DFT results

With DFT-PBEsol, we obtain for tetragonal Au₂Mg₄Ca (001) (No. 136) (film thickness 11.1 Å) a calculated E_gap of 0.00 eV. With PET-OMat-S (machine-learned potential), we obtain for monoclinic Ni₂V₂Ba₂AsP₃ (No. 5) an E_f of -0.83 eV per atom. Calculations on tetragonal ZnAgZr₄ (No. 123) with r2SCAN+SOC yield an atomic volume of 20.8 Å3/atom. When ZnTe (F-43m) is measured, the band gap is 2.26 eV. With DD-RSH-CAM, we obtain for ZnTe (F-43m) a calculated max. energy gap near EF of 2.518 eV and a calculated gap between the highest occupied and lowest unoccupied levels of 2.518 eV. Calculations on orthorhombic ZnCd₂SeTe₂ (100) (No. 36) (film thickness 6.6 Å) with sX-LDA yield an electron affinity χ of 3.95 eV. With DFT-r2SCAN, we obtain for substitutional scandium on the titanium site (ScTi) in cubic PtFeTiLi (No. 216) (on 1 of 8 sublattice sites) (remark: doubtful) a density of states within about 0.4 eV of the Fermi energy of 0.695 states/eV per atom, a spin polarization ratio near the Fermi energy of -41.69 %, a net spin magnetic moment per cell of 10.95 μ_B and a largest on-site spin moment of 2.437 μ_B. With DFT-r2SCAN, we obtain for substitutional bromine on the chlorine site (Br_Cl) in monoclinic VH₄O₂Cl₂ (No. 12) (on 1 of 10 sublattice sites) (remark: not the ground state) a substitutional energy of 0.49 eV. Calculations on the (110) surface of PdNi2Al3 (P4/mmm) (10.3 Å film) with DFT-r2SCAN yield a calculated E_gap of 0.00 eV. With DFT (LDA), we obtain for L21 GaFe₂Ti (110) (film thickness 6.1 Å) a calculated E_gap of 0.00 eV. Calculations on In2Si2O7 (Fd-3m) with PBEsol+D3(BJ) yield a calculated max. energy gap near EF of 1.845 eV and a calculated gap between the highest occupied and lowest unoccupied levels of 1.845 eV. Calculations on monoclinic CuMg₂F₈ (No. 12) with DFT-PBEsol yield a magnetic moment of 0.09 μB/atom. Calculations on cubic WV₃ (110) (No. 225) (film thickness 6.4 Å) with DFT-PBEsol yield an E_vac − EF of 4.93 eV. Calculations on cubic PtCo₄Ti (No. 216) with PBEsol+DMFT yield a largest long-lived d-shell local moment in the paramagnetic state of 0.712 μ_B and a largest instantaneous d-shell moment m_inst of 1.609 μ_B. Calculations on a neutral molybdenum monovacancy (VMo) in trigonal MoHfN (No. 156) (27 atoms per supercell, pure elements as reference) with DFT-HSE06 (remark: doubtful: it includes the strain energy of another functional's geometry) yield a defect formation enthalpy ΔHf of 2.07 eV. With DFT-HSE06, we obtain for monoclinic Mo₂V₇ (No. 12) a density of states within about 0.2 eV of the Fermi energy of 1.038 states/eV per atom. With DFT-PBEsol, we obtain for MgCu2Zn3O6 (P31m) an atomic volume of 11.7 Å3/atom. Calculations on monoclinic ZnCaP (110) (No. 12) (film thickness 3.7 Å) with DFT-r2SCAN yield an ionization potential (IP) of 4.26 eV. With DFT-r2SCAN, we obtain for substitutional gold on the vanadium site (Au_V) in D022 Al₃V (20% Au substitution) a cell parameter a of 3.827 Å, a c of 8.082 Å, an average nearest-neighbor distance at the 12-coordinate dopant site of 2.797 Å and a lattice volume change on a per-atom basis of 2.431 %. Calculations on tetragonal RuNb₅ (110) (No. 123) (film thickness 4.5 Å) with r2SCAN+D3(BJ) yield a surface formation energy of 2.83 J/m^2. Calculations on neutral antisite aluminum on the copper sublattice (AlCu) in tetragonal Al₉Cu₂Ir (No. 123) (48 atoms per supercell, pure elements as reference) with MACE-MPA-0 (machine-learned potential) yield a defect formation enthalpy ΔHf of 0.32 eV. Calculations on tetragonal GaIn₂P₂Sb (No. 119) with DFT-r2SCAN yield a harmonic mean of the directional hole effective masses of 0.100 mₑ. Calculations on a neutral lithium monovacancy (VLi) (site 2 of 3) in rhombohedral Li₅HF₄ (No. 166) (40 atoms per supercell, pure elements as reference) with DFT (LDA) (remark: doubtful: it includes the strain energy of another functional's geometry) yield a defect formation enthalpy ΔHf of 4.10 eV. Calculations on In substituting for Ge in SnGeSi6 (Pmm2) (1 in 4) with DFT (LDA) (remark: doubtful: it includes the strain energy of another functional's geometry) yield a substitutional energy of 0.90 eV. With DFT-PBEsol, we obtain for Sn3Si13 (Cm) a calculated gap between the highest occupied and lowest unoccupied levels of 0.000 eV.